{"compound": "HfMoN₂", "space_group": "P3̄m1", "system": "P-3m1 order with 8% unlike pairs", "method": "WC", "remark": "doubtful: it includes the strain energy of another functional's geometry", "energy of formation [eV/atom]": -1.22}
{"compound": "HfZrNb₂N₄", "space_group": "Pmm2", "method": "r²SCAN", "lattice constant a [Å]": 3.063, "lattice constant b [Å]": 5.515, "lattice constant c [Å]": 5.309, "density [g/cm³]": 9.474, "mean distance to the nearest neighbour [Å]": 2.232, "shortest distance from Nb to its first shell of neighbours [Å]": 2.239}
{"compound": "Sn₃GeTe₄", "space_group": "R3m", "system": "-1.2% biaxial strain in the (10-10) plane", "method": "PBEsol", "energy relative to the unstrained cell [meV/atom]": 1.774, "mean in-plane stress, positive in tension [GPa]": -0.766}
{"compound": "In₂AlN₃", "space_group": "P6₃mc", "method": "PBEsol", "elastic constant C33 [GPa]": 293.7, "elastic constant C44 [GPa]": 54.43}
{"compound": "InGaAs₂", "space_group": "P3m1", "method": "r²SCAN", "bulk modulus [GPa]": 61}
{"compound": "TiSSe", "space_group": "P3m1", "method": "PBE", "density of states at the Fermi level [states/eV per atom]": 0.245, "mean Fermi velocity [10⁵ m/s]": 3.521}
{"compound": "HfTiTe₄", "system": "ultrathin sheet", "method": "LDA", "density of states within about 0.2 eV of the Fermi level [states/eV per atom]": 0.397}
{"compound": "hexagonal YAlO3", "space_group": "P63/mmc", "method": "HSE06@PBE", "computed smallest direct gap [eV]": 5.749}
{"compound": "TiTaMo₂", "space_group": "P4/mmm", "method": "PBEsol", "lattice constant a [Å]": 3.167, "lattice constant c [Å]": 6.321, "density [g/cm³]": 11.02, "mean distance to the nearest neighbour [Å]": 2.737}
{"compound": "hexagonal gadolinia", "method": "PBEsol", "largest spin moment on one atom [μB]": 6.880}
{"compound": "BiSb₃Te₆", "space_group": "R3m", "system": "+4.5% biaxial strain in the (010) plane", "method": "MACE-MPA-0+D3(BJ) (machine-learned potential)", "volume [Å³/atom]": 34.1}
{"compound": "ZrSiC₂", "space_group": "R3m", "system": "+3% biaxial strain in the (0001) plane", "method": "PET-OMat-S (machine-learned potential)", "lowest optical phonon at the zone centre (negative if imaginary) [cm⁻¹]": 152.0}
{"compound": "LuOBiS2", "space_group": "P4/nmm", "method": "PBE", "remark": "doubtful: the k-points may have missed a band edge, or a crossing of bands", "computed smallest direct gap [eV]": 0.857}
{"compound": "Cs₂ZrF₄Cl₂", "space_group": "P4/mmm", "method": "PBE", "remark": "doubtful", "lattice constant c [Å]": 12.60}
{"compound": "SiC", "space_group": "Pmm2", "method": "rev-vdW-DF2", "energy of formation [eV/atom]": 0.78, "experiment": "SiC (phase not stated): formation enthalpy -65.3 kJ/mol (298 K, marked uncertain)"}
{"compound": "CdZrNSb", "space_group": "P3m1", "method": "PET-OMat-S (machine-learned potential)", "volume [Å³/atom]": 24.9}
{"compound": "MgCd₂S₂Se", "space_group": "P3m1", "system": "-2.4% biaxial strain in the (11-20) plane, other dimensions held", "method": "PBEsol", "remark": "without LO-TO splitting", "top optical phonon [cm-1]": 367}
{"compound": "InSbTe₃", "space_group": "Immm", "method": "MACE-MPA-0 (machine-learned potential)", "volume [Å³/atom]": 32.5}
{"compound": "SnGe₃Si₈", "space_group": "P3m1", "system": "-2% uniaxial strain along [0001]", "method": "PBE", "volume [Å³/atom]": 22.0}
{"compound": "NiS", "space_group": "Cmc21", "method": "LDA", "density of states within about 0.4 eV of the Fermi level [states/eV per atom]": 0.953}
{"compound": "ScCoSi", "space_group": "Pnma", "system": "-1.5% uniaxial strain along [100]", "method": "PBEsol", "remark": "doubtful: the average over energy may be far from the value at the Fermi level itself, and can even change the other way", "density of states within about 0.4 eV of the Fermi level [states/eV per atom]": 0.550}
{"compound": "CdTaSbO₆", "space_group": "F4̄3m", "method": "PBE", "volume [Å³/atom]": 13.8}
{"compound": "K₂Au₂Zr₂PN₃", "space_group": "Fmm2", "system": "on the lattice of Rb2Au2Zr2PN3", "method": "HSE06@PBE", "computed smallest direct gap [eV]": 1.053}
{"compound": "rock-salt NbC", "space_group": "Fm-3m", "method": "PBEsol", "elastic constant C44 [GPa]": 174.1, "Drude plasma energy (mean over directions) [eV]": 7.591, "resistivity times mean free path, ρλ (mean over directions) [10⁻¹⁶ Ω m²]": 7.058, "Poisson's ratio (Hill average)": 0.227, "longitudinal speed of sound in a polycrystal [km/s]": 8.770, "transverse speed of sound in a polycrystal [km/s]": 5.215, "experiment": "C44 150 GPa (rock salt, single crystal), Poisson's ratio 0.21 (fcc)"}
{"compound": "Au₂CuSn₃", "space_group": "C2/m", "system": "+1% uniaxial strain along [010]", "method": "PBE", "remark": "doubtful", "energy relative to the unstrained cell [meV/atom]": 0.074}
{"compound": "B2 AuZn", "method": "LDA", "volume [Å³/atom]": 14.9, "experiment": "volume 15.58 Å³/atom (diffraction)"}
{"compound": "InGaP₂", "space_group": "P3m1", "system": "+1% uniaxial strain along [11-20]", "method": "PBE+D3(BJ)", "volume [Å³/atom]": 23.4}
{"compound": "MnFeCo₃Pd₃", "space_group": "Pmmm", "method": "PET-OMat-S (machine-learned potential)", "volume [Å³/atom]": 13.1}
{"compound": "Ag₂CuIn₃Sn₂", "space_group": "Pm", "method": "SevenNet-0 (machine-learned potential)", "remark": "doubtful: it relaxed to a cell whose proportions differ from the given one's by over 8%", "bulk modulus [GPa]": 53}
{"compound": "PtCuAl₃", "space_group": "P3m1", "system": "-1% biaxial strain in the (0001) plane", "method": "r²SCAN", "lowest optical phonon at the zone centre (negative if imaginary) [cm⁻¹]": 123.6}
{"compound": "wurtzite magnesium selenide", "method": "PET-MAD-S 1.6 (machine-learned potential)", "volume [Å³/atom]": 26.4}
{"compound": "Hf₃Ni₂Al", "space_group": "Fd3̄m", "method": "PBE", "energy of formation [eV/atom]": -0.45}